Calculated properties

With GFN1-xTB (tight binding), we obtain for ZB InP (uniaxially strained by -1% along [111]) an atomic volume of 26.5 Å3/atom. When unstrained InP (F-43m) is measured, the volume is 25.27 Å³/atom (diffraction).

Calculations on anti-CdI2-type Ta₂C (pressure: 3 GPa) with PET-OMAD-S (machine-learned potential) yield an atomic volume of 13.4 Å3/atom. As measured, Ta2C (P-3m1) at ambient pressure has a volume of 13.77 Å³/atom (293 K, diffraction).